Cu2InAlO4 [C2/m] (+1% uniaxial strain along [100]) was studied in PBEsol, where its energy relative to the unstrained cell equals 1.001 meV/atom. aluminium nitride (-2% uniaxial strain along [0001]) was studied in PBE+D2, where its lowest optical phonon at the zone centre (negative if imaginary) equals 230.5 cm⁻¹. Within LDA, PtCoFe2 [P2/m, monoclinic] is found to have a density of states within about 0.2 eV of the Fermi level of 1.123 states/eV per atom, a mean Fermi velocity of 2.558 10⁵ m/s, a spin polarisation near the Fermi level of -58.43 % and a largest spin moment on one atom of 2.683 μB. ZrTiSi4 [F222] (+2.4% biaxial strain in the (001) plane, other dimensions held) was studied in PBE, where its mean distance to the nearest neighbour equals 2.628 Å, its shortest distance from Si to its first shell of neighbours equals 2.608 Å and its longest distance from Si to its first shell of neighbours equals 3.370 Å. Within r²SCAN, wurtzite boron monophosphide (+1% biaxial strain in the (0001) plane, other dimensions held) is found to have a mean distance to the nearest neighbour of 1.973 Å, a shortest distance from P to its first shell of neighbours of 1.973 Å and a longest distance from P to its first shell of neighbours of 1.983 Å. Within rev-vdW-DF2, TlI-type tin(II) sulfide (+1.6% uniaxial strain along [001]) (remark: without LO-TO splitting) is found to have a highest zone-center phonon of 234 cm⁻¹. Within HSE06, a nanosheet of GeSc2Te4 (+2.4% uniaxial strain along a shortest lattice vector) is found to have a calculated band gap of 1.3 eV. NbYSe2Te2 [P-6m2, hexagonal] was studied in rev-vdW-DF2, where its formation energy equals -0.8 eV per atom. CuCdSSe [P3m1, trigonal] (at 4 GPa) was studied in r²SCAN, where its lattice constant a equals 3.782 Å, its lattice constant c equals 6.792 Å, its density equals 5.664 g/cm³, its mean distance to the nearest neighbour equals 2.334 Å and its mean distance from the Cu site to its 4 nearest neighbours equals 2.288 Å. Within LDA, InCr3N4 [Pm-3m, cubic] (remark: not the ground state) is found to have a volume of 9 Å³ per atom. BiPb2ScO6 [Imm2, orthorhombic] was studied in MACE-MPA-0+D3(BJ) (machine-learned potential), where its formation energy equals -1.8 eV per atom. Within revPBE, rock-salt RbF [Fm-3m] is found to have a static dielectric constant of 9. As measured, it has a static permittivity of 6.48 (290 K). Ti4CoAl7 [Imm2] was studied in PBE, where its density of states within about 0.4 eV of the Fermi level equals 0.627 states/eV per atom. Within PBE, a nanosheet of ReMo2S5Se (+1% uniaxial strain along a shortest lattice vector) is found to have a density of states within about 0.2 eV of the Fermi level of 0.432 states/eV per atom, an energy relative to the unstrained cell of 0.582 meV/atom and a uniaxial stress, positive in tension of 0.805 N/m. Within PBEsol+D3, 2H-SiC [P63mc] (started as wurtzite) (remark: doubtful: it includes the strain energy of another functional's geometry) is found to have an energy relative to the P3m1 structure of 3.54 meV/atom. Within r²SCAN, Ru3MoZr2Si3 [Amm2, orthorhombic] (-0.75% biaxial strain in the (001) plane) is found to have a lattice constant a of 3.693 Å, a lattice constant b of 10.90 Å, a lattice constant c of 6.741 Å, a density of 8.152 g/cm³, a mean distance to the nearest neighbour of 2.526 Å and a shortest distance from Si to its first shell of neighbours of 2.379 Å. zircon (ZrSiO4) was studied in PBE, where its lowest optical phonon at the zone centre (negative if imaginary) equals 137.6 cm⁻¹, its mean electronic relative permittivity equals 4.161, its long-wavelength refractive index (mean over directions) equals 2.040 and its birefringence (extraordinary less ordinary index) equals 0.059. Experimentally, ZrSiO4 (I41/amd) has an electronic permittivity of 3.84 (zircon, above 10^12 Hz), a refractive index of 1.95 (zircon, at 589 nm) and a size of the birefringence of 0.055 (zircon, at 589 nm). PtCo3Rh [R3m, rhombohedral] (-0.8% biaxial strain in the (0001) plane) was studied in PBEsol, where its magnetic moment equals 1.2 μB per atom. Within PBE, NiCoSi4 [C2/m, monoclinic] is found to have a density of states within about 0.4 eV of the Fermi level of 0.196 states/eV per atom. Within HSE06, silver(I) selenide [Fm-3m, cubic] is found to have a calculated band gap of 0.0 eV. In experiments on Ag2Se (P212121), the band gap is 0.15 eV. WTiN2 [P-6m2, hexagonal] was studied in PBEsol, where its density equals 11.17 g/cm³, its mean distance to the nearest neighbour equals 2.130 Å, its lattice constant a equals 2.868 Å, its lattice constant c equals 5.421 Å and its mean distance from the Ti site to its 6 nearest neighbours equals 2.159 Å. Ga4PAs2Sb [Pm, monoclinic] was studied in PET-OMat-S (machine-learned potential), where its formation energy equals -0.3 eV per atom. Within PBEsol, Pt3TeSe5 [P31m, trigonal] is found to have a formation energy of -0.4 eV per atom. HfGeSi4N8 [Pm] was studied in GFN1-xTB (tight binding) (remark: doubtful), where its hole mass (harmonic mean over directions) equals 3.599 m_e.